Calculated properties

According to PBE0@PBE, W2S3Se in P3m1 has a calculated band-gap energy of 1.7 eV.

At the HSE06+D3(BJ) level, InAlSe3 in P63/mmc (on the lattice of InAlS3) shows a calculated band-gap energy of 1.6 eV.

According to DFT (LDA), Co3FeSi4 in R3 has a calculated band-gap energy of 0.0 eV.

At the HSEsol level, Mg3ZnO4 in Pm-3m shows a calculated band-gap energy of 4.1 eV.

At the DFT-PBEsol level, NiAs-type MoN in P63/mmc (-2.4% uniaxial strain along [0001]) shows a calculated band-gap energy of 0.0 eV. Experiment gives unstrained MoN (phase not stated) a band gap of 0 eV (a metal, no gap).

According to DFT-PBE, BaC2 in I4/mmm (on the lattice of SrC2) has a calculated band-gap energy of 0.8 eV.

At the DFT-HSE06 level, SiSn in Fmmm (-2.4% biaxial strain in the (010) plane) shows a calculated band-gap energy of 0.0 eV.

At the SCAN level, zinc-blende SiGe in F-43m shows a calculated band-gap energy of 0.8 eV. Measurements on Si0.5Ge0.5 (alloy, amorphous) find an optical gap of 1.43 eV (film, hydrogenated a-Si,Ge:H, about 50 at.% Ge, magnetron sputtered, Tauc plot).

According to PBE0@PBE, Janus SnSSe in P3m1 has a calculated band-gap energy of 2.1 eV. In the lab, SnSSe (alloy, P-3m1) shows a band gap of 1.59 eV (nanostructure, diffuse reflectance).

At the RPBE level, Cs2Pb2Cl3Br3 in P4mm shows a calculated band-gap energy of 2.0 eV. As measured, CsPbBr1.5Cl1.5 (alloy, Pnma) has a band gap of 2.6 eV (diffuse reflectance).

According to PBE+D3(BJ), B8 BaO (+1% biaxial strain in the (0001) plane, other dimensions held) has a calculated band-gap energy of 2.4 eV. As measured, unstrained BaO (Fm-3m) has a band gap of 3.8 eV.

According to HSE06@PBE, Cs3ZnBr5 in I4/mcm (-1.5% biaxial strain in the (001) plane) has a calculated band-gap energy of 4.9 eV.

According to PW91, GaLuO3 in Imm2 has a calculated band-gap energy of 3.3 eV.

According to DFT-r2SCAN, SnSi2Ge3 in Cm (Imm2 order) has a calculated band-gap energy of 0.5 eV.

At the DFT (LDA) level, Sc2Se2Te in R3m (remark: doubtful: the gap is so narrow that the bands may be crossed or inverted) shows a calculated band-gap energy of 0.1 eV.

At the DFT-PBEsol level, MgZn2O3 in Cmc21 (-2% uniaxial strain along [010]) shows a calculated band-gap energy of 1.4 eV. In the lab, MgZn2O3 (alloy, P63mc) shows a band gap of 3.99 eV (film, optical transmission).

At the HSE06@PBE level, CdGe2HfO5 in P3m1 shows a calculated band-gap energy of 1.5 eV.

At the HSE06@PBE level, LiAlO2 in I41/amd shows a calculated band-gap energy of 8.0 eV.

At the PBE0@PBE level, KMgP in P4/nmm shows a calculated band-gap energy of 3.2 eV.

According to DFT-HSE06, a sheet of CrSBr has a calculated band-gap energy of 2.0 eV.

According to DFT-PBE, tetragonal ZnV2O4 (+1.2% uniaxial strain along [110]) has a calculated band-gap energy of 0.0 eV.

At the PBEsol+D3(BJ) level, beta-InSe shows a calculated band-gap energy of 0.4 eV. Measurements on it find a band gap of 1.34 eV (single crystal, 17 K, optical absorption edge).

At the GW (G0W0@PBE) level, Zn3S2Se in P3m1 shows a calculated band-gap energy of 2.4 eV.

At the DFT-PBE level, Sc6FeSb2 in P-62m shows a calculated band-gap energy of 0.0 eV.

According to HSE06@PBE, Ca3PSb in Pmm2 (-2.25% biaxial strain in the (010) plane, other dimensions held) has a calculated band-gap energy of 0.8 eV.

At the DFT (LDA) level, Hf3TiAlSi3 in Pm shows a calculated band-gap energy of 0.0 eV.

At the PW91+SOC level, a 2D slab of MoTe2 shows a calculated band-gap energy of 1.1 eV.

According to HSE06@PBE, MgCd2HgS4 in P1 has a calculated band-gap energy of 2.1 eV.

At the DFT-r2SCAN level, BaSrMn2O6 in P-6m2 (no spin) shows a calculated band-gap energy of 0.0 eV.

At the DFT-HSE06 level, MgZnAsCl in P3m1 (at 3 GPa) shows a calculated band-gap energy of 0.4 eV.

At the HSE06@PBE level, CsLi3S2 in P-3m1 (-1% biaxial strain in the (0001) plane) shows a calculated band-gap energy of 3.6 eV.

At the HSE06@PBE level, LiSrAlF6 in P312 shows a calculated band-gap energy of 9.7 eV. Experiment gives LiSrAlF6 (P-31c) an optical gap of 10.4 eV (optical absorption edge).